Calculated properties

compound & symmetry & system & theory & result & experiment \\
\hline
LuMgHfN3 & Imm2 & - & DFT (r2SCAN) & shear modulus G 142 GPa; elastic modulus 342 GPa & - \\
antifluorite Mg2Sn & - & (211) slab & DFT (r2SCAN) & work function φ 4.07 eV & - \\
intermetallic Ni3Ga4 & P4/mmm, No. 123 & - & DFT (r2SCAN) & cell volume per atom 13.1 Å³ per atom & Ni3Ga4 (Ia-3d): volume = 13.27 Å³/atom (diffraction) \\
BaScSnSe & Cmcm & - & DFT (r2SCAN) & cell volume per atom 29.6 Å³ per atom & - \\